rev-vdW-DF2 gives ordered HfSe₁.₇₅Te₀.₂₅ (space group Pm) ((001) in-plane biaxial strain of +2%) (remark: doubtful: so small a gap may close between the k-points) a computed band gap of 0.02 eV. LAK predicts that ordered In₀.₇₅Ga₀.₂₅P (space group Amm2) (ordered variant in Amm2) has a computed band gap of 1.50 eV. As measured, In0.75Ga0.25P (P63mc) has a band gap of 1.6 eV (nanostructure, 10 K, photoluminescence assigned to band-to-band emission).